compound  space group  system  method  remark  result  measured
AgRu2  No. 155  -  DFT-PBEsol  -  DOS within ~0.2 eV of E_F 1.450 states/eV per atom; Drude ħω_p (rms average over x, y and z) 2.868 eV; Drude ħω_p (ab-plane component) 2.968 eV; free-carrier plasma energy in the c direction 2.656 eV; direction-averaged resistivity scaling figure of merit (ρ_0λ) 12.74 10⁻¹⁶ Ω m²; ab-plane ρ × λ 12.43 10⁻¹⁶ Ω m²  -
In2BP3  Imm2  -  DFT (LDA)  -  formation energy per atom -0.09 eV atom⁻¹  -
Ag3Cd  No. 187  -  DFT (LDA)  -  formation energy per atom -0.02 eV atom⁻¹  -
CaZnOS  P63mc  -  SevenNet-0+D3(BJ) (machine-learned potential)  -  average volume per atom 17.1 Å3/atom  -
InKTe2  No. 119  -  TPSS  -  average volume per atom 37.5 Å3/atom  InKTe2 (I4/mcm): volume = 33.78 Å³/atom (296 K, diffraction)
ordered Hf0.75Zr0.25O2  No. 10  -  DFT-PBEsol  -  effective mass of electrons 0.86 m₀  -
ordered Hf0.25Zr0.75Ag2  No. 71  at the lattice parameters of HfZr3Pd8  rVV10  -  DOS within ~0.4 eV of E_F 0.478 states/eV per atom  -
PtSe6Sn2  No. 162  (0001) biaxial strain, ε = +1.5%  rev-vdW-DF2  -  ΔE vs. the undeformed cell 4.022 meV per atom; mean biaxial stress (tension positive) 1.642 GPa  -
In4Se3S  R3m  +2% biaxial strain in the (0001) plane  r2SCAN+D3(BJ)  -  ΔE vs. the undeformed cell 6.070 meV per atom; mean biaxial stress (tension positive) 1.640 GPa  -
ordered RuAl0.75In2.25  No. 1  (001) biaxial strain, ε = +1.2%  SevenNet-l3i5 (machine-learned potential)  without LO-TO splitting  highest Γ-point phonon frequency 334 1/cm  -
ordered Mg0.5Zn0.5Pd  No. 225  -  DFT (LDA)  -  average volume per atom 14.0 Å3/atom  -
In2Ga2AlP5  I-4m2  -  GFN1-xTB (tight binding)  -  minimum optical phonon frequency ω_min at the Γ point (imaginary modes negative) 49.64 1/cm  -